Computed values

Li$_{3}$YSc$_{2}$S$_{3}$Te$_{3}$ (P31m), under biaxial strain of +0.8% in the (10$\bar{1}$0) plane by HSE06 (remark: without LO-TO splitting) => highest phonon wavenumber at q = 0 (without LO–TO splitting) 370 cm^-1
AlBP$_{2}$ (R3m) by r2SCAN (remark: without LO-TO splitting) => highest phonon wavenumber at q = 0 (without LO–TO splitting) 712 cm^-1
NbNi$_{2}$Si$_{2}$ (I4/mmm), keeping the ZrNi$_{2}$Si$_{2}$ lattice by r2SCAN (remark: without LO-TO splitting) => highest phonon wavenumber at q = 0 (without LO–TO splitting) 508 cm^-1
AgCuCdSiSe$_{4}$ (I$\bar{4}$) by LDA (remark: without LO-TO splitting) => highest phonon wavenumber at q = 0 (without LO–TO splitting) 402 cm^-1
CoCu$_{5}$ (P4/mmm), +2.25% strain along [001], no Poisson relaxation by MEAM (force field) (remark: without LO-TO splitting) => highest phonon wavenumber at q = 0 (without LO–TO splitting) 206 cm^-1
K$_{2}$Se (Fdd2) by r2SCAN (remark: without LO-TO splitting) => highest phonon wavenumber at q = 0 (without LO–TO splitting) 156 cm^-1
HfRhPtAu (Pmmm) by HSE06 (remark: without LO-TO splitting) => highest phonon wavenumber at q = 0 (without LO–TO splitting) 194 cm^-1
AuBiS$_{2}$ (R$\bar{3}$m), under biaxial strain of +1.5% in the (0001) plane by WC (remark: without LO-TO splitting) => highest phonon wavenumber at q = 0 (without LO–TO splitting) 387 cm^-1
K$_{2}$NaNbO$_{8}$ (I$\bar{4}$2m) by AM05 (remark: without LO-TO splitting) => highest phonon wavenumber at q = 0 (without LO–TO splitting) 889 cm^-1
MgAgAs (P4/nmm) by PBEsol (remark: without LO-TO splitting) => highest phonon wavenumber at q = 0 (without LO–TO splitting) 245 cm^-1
TaS$_{2}$ (R$\bar{3}$m), under biaxial strain of -1.6% in the (0001) plane by HSE06+D3(BJ) (remark: without LO-TO splitting) => highest phonon wavenumber at q = 0 (without LO–TO splitting) 410 cm^-1; vs observed: unstrained TaS2 (2H, P63/mmc): highest zone-centre phonon 404 cm⁻¹ (single crystal, 300 K, Raman spectroscopy)
Re$_{2}$MoS$_{4}$Se$_{2}$ (P$\bar{6}$m2) by rVV10 (remark: without LO-TO splitting) => highest phonon wavenumber at q = 0 (without LO–TO splitting) 348 cm^-1